Computed values

r2SCAN gives SrAg4Ge2 (Cmmm) an intrinsic (phonon-limited) resistivity along the easy transport direction at 300 K of 11.52 μΩ cm.

r2SCAN gives Mg2Cu3Zn (P63/mmc) an intrinsic (phonon-limited) resistivity along the easy transport direction at 300 K of 7.03 μΩ cm.

r2SCAN predicts that Nb2BN (Cmcm) has an intrinsic (phonon-limited) resistivity along the easy transport direction at 300 K of 16.48 μΩ cm.

PBEsol gives Fe5Ni2 (R-3m) an intrinsic (phonon-limited) resistivity along the easy transport direction at 300 K of 4.58 μΩ cm, an average phonon-limited current spin polarization of 96 %, a magnitude of the mean spin polarization P of the phonon-limited conductivity of 96 % and a max. current spin polarization P_max over all directions (e–ph scattering only) of 96 %.

r2SCAN predicts that VTc2Si (Fm-3m) has an intrinsic (phonon-limited) resistivity along the easy transport direction at 300 K of 11.77 μΩ cm.

PBEsol gives Ti3GeC (Cmcm) an intrinsic (phonon-limited) resistivity along the easy transport direction at 300 K of 15.21 μΩ cm, an electrical resistivity anisotropy ratio (max/min) of 3.51, an electron-phonon resistivity at 77 K in the Ziman approximation of 2.43 μΩ cm, a relative temperature coefficient of the electron-phonon resistivity, d(ln ρ)/dT, at 300 K of 0.411 % per K, an electron mean free time in the Drude model at 300 K of 13.4 fs and a ħω_p (PBEsol) of 3.72 eV.

r2SCAN gives Ti2ReB2 (P4/mbm) an intrinsic (phonon-limited) resistivity along the easy transport direction at 300 K of 6.38 μΩ cm.

r2SCAN predicts that Sc2Ti3Si4 (P21/c) has an intrinsic (phonon-limited) resistivity along the easy transport direction at 300 K of 59.55 μΩ cm.

r2SCAN gives Ti5O2 (C2/m) (spin-orbit: if heavy) an intrinsic (phonon-limited) resistivity along the easy transport direction at 300 K of 29.31 μΩ cm, an electrical resistivity anisotropy ratio (max/min) of 3.77, a ρph(77 K) from Ziman's formula (r2SCAN, with any SOC correction) of 4.10 μΩ cm, a τ_Drude (300 K, r2SCAN, SOC-corrected where applicable) of 13.2 fs, an unscreened free-carrier plasma energy (r2SCAN meta-GGA, any SOC correction included) of 2.77 eV and an electrical resistivity of a square nanowire 8 nm wide at 300 K (r2SCAN, with any SOC correction) of 39.1 μΩ cm.

r2SCAN predicts that α-Zr (P63/mmc) has an intrinsic (phonon-limited) resistivity along the easy transport direction at 300 K of 37.97 μΩ cm.

r2SCAN predicts that Zr2CN (R-3m) has an intrinsic (phonon-limited) resistivity along the easy transport direction at 300 K of 12.59 μΩ cm.

PBEsol gives ScTi3N4 (Cmmm) an intrinsic (phonon-limited) resistivity along the easy transport direction at 300 K of 17.65 μΩ cm, an electrical resistivity anisotropy ratio (max/min) of 1.01, an electron-phonon resistivity at 77 K in the Ziman approximation of 1.23 μΩ cm, a relative temperature coefficient of the electron-phonon resistivity, d(ln ρ)/dT, at 300 K of 0.454 % per K, an electron mean free time in the Drude model at 300 K of 7.1 fs and a ħω_p (PBEsol) of 6.22 eV. When Ti0.75Sc0.25N (alloy, Fm-3m) is measured, the plasma energy is 6.7 eV (film, spectroscopic ellipsometry).

r2SCAN gives Ti8C5 (R-3m) an intrinsic (phonon-limited) resistivity along the easy transport direction at 300 K of 40.80 μΩ cm.

r2SCAN predicts that CaZn2 (Imma) has an intrinsic (phonon-limited) resistivity along the easy transport direction at 300 K of 18.12 μΩ cm.

PBEsol predicts that Zr5CSb3 (P63/mcm) has an intrinsic (phonon-limited) resistivity along the easy transport direction at 300 K of 73.69 μΩ cm, an electrical resistivity anisotropy ratio (max/min) of 2.50, an electron-phonon resistivity at 77 K in the Ziman approximation of 17.66 μΩ cm, a relative temperature coefficient of the electron-phonon resistivity, d(ln ρ)/dT, at 300 K of 0.381 % per K, an electron mean free time in the Drude model at 300 K of 7.2 fs and a ħω_p (PBEsol) of 2.35 eV.

r2SCAN predicts that Nb5Si3B (P63/mcm) has an intrinsic (phonon-limited) resistivity along the easy transport direction at 300 K of 34.98 μΩ cm.

r2SCAN predicts that La3Pd5 (Cmcm) has an intrinsic (phonon-limited) resistivity along the easy transport direction at 300 K of 62.87 μΩ cm, an electrical resistivity anisotropy ratio (max/min) of 1.07, a ρph(77 K) from Ziman's formula with r2SCAN of 14.75 μΩ cm, a phonon-limited (1/ρ)(dρ/dT) at T = 300 K from r2SCAN of 0.339 % per K, a Drude relaxation time at 300 K (r2SCAN) of 9.5 fs and a ħω_p (r²SCAN) of 2.83 eV.

r2SCAN predicts that L12 Ni3Ge (Pm-3m) (spin-orbit: if heavy) has an intrinsic (phonon-limited) resistivity along the easy transport direction at 300 K of 37.27 μΩ cm, an electrical resistivity anisotropy ratio (max/min) of 1.00, a ρph(77 K) from Ziman's formula (r2SCAN, with any SOC correction) of 5.41 μΩ cm, a temperature coefficient of the phonon-limited resistivity at 300 K (r2SCAN, with any spin-orbit correction) of 0.366 % per K, a τ_Drude (300 K, r2SCAN, SOC-corrected where applicable) of 36.0 fs and an unscreened free-carrier plasma energy (r2SCAN meta-GGA, any SOC correction included) of 1.91 eV.

r2SCAN gives La3Pt2 (R-3) an intrinsic (phonon-limited) resistivity along the easy transport direction at 300 K of 210.52 μΩ cm.

r2SCAN gives Hf6N5 (C2/m) an intrinsic (phonon-limited) resistivity along the easy transport direction at 300 K of 35.48 μΩ cm.

PBEsol gives alpha-ThSi2-type lanthanum digermanide (I41/amd) an intrinsic (phonon-limited) resistivity along the easy transport direction at 300 K of 25.43 μΩ cm, an electrical resistivity anisotropy ratio (max/min) of 1.81, an electron-phonon resistivity at 77 K in the Ziman approximation of 7.21 μΩ cm, a relative temperature coefficient of the electron-phonon resistivity, d(ln ρ)/dT, at 300 K of 0.348 % per K, an electron mean free time in the Drude model at 300 K of 6.9 fs and a ħω_p (PBEsol) of 4.44 eV.

r2SCAN predicts that Ti3ZnO (Cmcm) has an intrinsic (phonon-limited) resistivity along the easy transport direction at 300 K of 22.73 μΩ cm.

r2SCAN predicts that NbVSi4 (P2) has an intrinsic (phonon-limited) resistivity along the easy transport direction at 300 K of 28.13 μΩ cm.

PBEsol predicts that Sc2ZrTe4 (C2/m) has an intrinsic (phonon-limited) resistivity along the easy transport direction at 300 K of 53.93 μΩ cm, an electrical resistivity anisotropy ratio (max/min) of 1.27, an electron-phonon resistivity at 77 K in the Ziman approximation of 10.89 μΩ cm, a relative temperature coefficient of the electron-phonon resistivity, d(ln ρ)/dT, at 300 K of 0.355 % per K, an electron mean free time in the Drude model at 300 K of 21.1 fs and a ħω_p (PBEsol) of 1.96 eV.